First-principles data

TlLuMg3S5 in P21/m / r2SCAN+rVV10 / calculated band gap 2.02 eV
NiReCl6 in Fdd2 / r2SCAN+rVV10 / calculated band gap 1.54 eV
Li4TlI5 in I4/m / HSE06 hybrid DFT / calculated band gap 3.44 eV
NbSiAs in P4/nmm / r2SCAN+rVV10 / calculated band gap 0.00 eV [measured: band gap 0 eV (PbFCl type, a metal, no gap)]
NaSr3RuO6 in R-3c / r2SCAN meta-GGA / calculated band gap 1.63 eV
LaBiOS2 in P21/m / HSE06 hybrid DFT / calculated band gap 1.25 eV [measured: LaBiOS2 (tetragonal layered, CeOBiS2 type, P4/nmm): band gap 1.0 eV (powder, diffuse reflectance)]
Cs2BeMn2Te4 in P42/nnm / HSE06 hybrid DFT / calculated band gap 2.81 eV
AlAsO4 (aluminum arsenate) in I-4 / HSE06 hybrid DFT / calculated band gap 6.59 eV
MnCl3 (manganese(III) chloride) in C2/c / r2SCAN+U / calculated band gap 0.00 eV
CuFe2O2F4 in P21/c / r2SCAN+rVV10 / calculated band gap 1.23 eV
AuTeBr7 in P-1 / r2SCAN+rVV10 / calculated band gap 1.01 eV
Ba2BC2N2(CN) in Cm / r2SCAN meta-GGA / calculated band gap 1.75 eV